wurtzite ZnTe [P63mc] / DFT-LDA / electron effective mass: 0.07 m0; vs expt.: ZnTe (F-43m): electron mass 0.13 m_e
AlGaScInO₆ [R3], 1/1 superlattice / DFT-LDA / electron effective mass: 0.35 m0